Calculated properties

Compound	Space group	Method	Result	measured
Li9Zn2P2F7	Pm, no. 6	r²SCAN	enthalpy of formation -2.39 eV per atom	-
NaBBr4	Cmcm	rev-vdW-DF2	mean atomic volume 28.7 A^3/atom	-
Ba3GeSi2O9	C2/c, no. 15	r2SCAN+rVV10	enthalpy of formation -3.03 eV per atom	-
Tl3SbO3	R3m	HSE	calculated smallest direct gap 2.66 eV; mass density 8.00 g/cm³; decomposition energy ΔE_d (compound minus competing phases) 160 meV/atom	-
CuO	P42/mmc, no. 131	r²SCAN	largest site-resolved magnetic moment 0.58 μB; magnetization 0.00 T; energy gain of the FM state over the most stable alternative spin configuration -39 meV per magnetic atom	CuO (C2/c): ordered moment = 0.64 μB (for Cu)
Ra2TiSnO6	P63mc, no. 186	r²SCAN	mean atomic volume 14.9 A^3/atom	-
NaBrCl4	P4/mbm, no. 127	r2SCAN, of the electrons alone, at long wavelengths	n 1.927; optical anisotropy Δn 0.366	-
Pb3SnSiSe7	P63, no. 173	r²SCAN	total magnetic moment per atom 0.00 μ_B/atom	-